First-principles data

compound, space group, system, functional, result, observed
Ca2Pt3O8 (calcium platinum oxide), "R-3m, rhombohedral", -, r²SCAN, shear modulus 47 GPa; Young's modulus 126 GPa, -
CaEu2Te3, P-3m1, -, "r2SCAN+U, with Eu²⁺ and U = 5 eV", position of the lowest empty 4f level by r2SCAN+U 9.4 eV; position of the highest filled 4f level by r2SCAN+U -0.9 eV, -
NiAs-type NiBi, P63/mmc, -, r²SCAN, density 11.56 g/cm³; cohesive energy 3.44 eV/atom; states at Fermi level 0.63 per eV per atom, -
ZnS2O7 (zinc disulfate), "P2_1, monoclinic", -, r²SCAN, net moment 0.0 μB/atom, -
RbBaSi4, C2221, -, r²SCAN, volume 26 Å³/atom, -
Mg2HfTiO6 (magnesium hafnium titanium oxide), "R3, rhombohedral", -, HSE, theoretical least direct gap 5.57 eV, -
KNaFeO(PO4), "P2_1/m, monoclinic", -, r²SCAN, energy of formation -2.2 eV/atom, -
Hf9S (hafnium sulfide), "P-6m2, hexagonal", compare: mixture, GGA-PBE, band gap in PBE 0.00 eV, -
ZnBe4Se5 (zinc beryllium selenide), "I-4, tetragonal", -, r²SCAN, net moment 0.0 μB/atom, -
Rb4Li2Y3H11 (rubidium lithium yttrium hydride), "I4mm, tetragonal", -, GGA-PBE, energy of formation -0.4 eV/atom, -
Ni4Se5 (nickel selenide), "C222_1, orthorhombic", -, r²SCAN, largest atomic moment 0.98 μB; magnetisation 0.00 T; size of the spin polarisation at Fermi level 0.0 %, -
BaMn2O3, Immm, -, "a Pourbaix diagram (r2SCAN+U, with tabulated energies of ions and oxides)", "largest share of its atoms other than O and H that dissolve or leave as gas at pH 0 from 1.23 to 1.8 V 100 %; volume of the solids with oxygen that it turns into where it is least stable at pH 0 from 1.23 to 1.8 V, over its own 0.0; largest driving force to decompose in water at pH 0 from 1.23 to 1.8 V 1.45 eV per atom", -
AlMoO3 (aluminum molybdenum oxide), "R-3, rhombohedral", -, r2SCAN+U, volume 10 Å³/atom, -
CsLuO2 (cesium lutetium oxide), "P6_3/mmc, hexagonal", gap: HSE06, the Bethe-Salpeter equation (on r2SCAN's bands), binding energy of the lowest singlet exciton by the Bethe-Salpeter equation 0.362 eV; height of the first bright exciton above the lowest singlet 9 meV; total oscillator strength of the first bright exciton 0.53 per nm³; best-polarised oscillator strength of the first bright exciton 1.6 per nm³, -
GdGa3, P63/mmc, -, r²SCAN, shear modulus 43.7 GPa; Young's modulus 110 GPa, -
FeIBr, "Cm, monoclinic", "double counting: following, kelvin: 600", PBEsol+DMFT at 600 K, magnetic ions' share of the states at the poorer edge of that gap 88 %, -
intermetallic Ta3Os5, "P4/mmm, tetragonal", -, GGA-PBE, energy of formation -0.1 eV/atom, -
Cs2(ClO4)2·H2O, "P1, triclinic", -, r2SCAN+rVV10, density 3.30 g/cm³; energy above competing phases 37 meV/atom; cohesive energy 3.14 eV/atom, -
BaAc2O4 (barium actinium oxide), "P6_3/mmc, hexagonal", -, HSE, theoretical band gap 4.3 eV, -
FeO (iron(II) oxide), "Pm-3n, cubic", -, r2SCAN+U, volume 15 Å³/atom, "FeO (R-3m): volume = 10.05 Å³/atom (10 K, diffraction)"
K2CuRhCl6, Fm-3m, no spin, HSEsol, volume 22 Å³/atom, -
Pb2ZrTiO6 (PZT 50/50), "Pmm2, orthorhombic", -, HSE, theoretical band gap 3.4 eV, -
Li3MnPS, P4/nmm, -, r2SCAN+rVV10, net moment 0.0 μB/atom, -
Ti8O11 (titanium oxide), "Cm, monoclinic", -, r2SCAN+U, energy of formation -3.0 eV/atom, -